InAlO3 (Cm), -0.75% uniaxial strain along [001] | GGA-PBE | mean atomic volume 11.7 Å^3/atom
Y2GaAlO6 (R3) | SevenNet-0+D3(BJ) (machine-learned potential) | mean atomic volume 10.8 Å^3/atom
Ni3In2 (R-3m) | GGA-PBE | mean atomic volume 15.6 Å^3/atom
PtCoO2 (R-3m) | PET-OMat-S (machine-learned potential) | mean atomic volume 10.5 Å^3/atom
NbReS4 (R3m), under 1.5 GPa pressure | PBE+D3(BJ) | mean atomic volume 16.9 Å^3/atom
anatase HfO2 (I41/amd) | DFT-LDA | mean atomic volume 13.6 Å^3/atom [experimental value: HfO2 (P21/c): volume = 11.53 Å³/atom (diffraction)]
V3AlC2 (P63/mmc) | r2SCAN meta-GGA | mean atomic volume 10.9 Å^3/atom
GaAlAs2 (P-4m2) | PET-OMAD-S+D3(BJ) (machine-learned potential) | mean atomic volume 22.1 Å^3/atom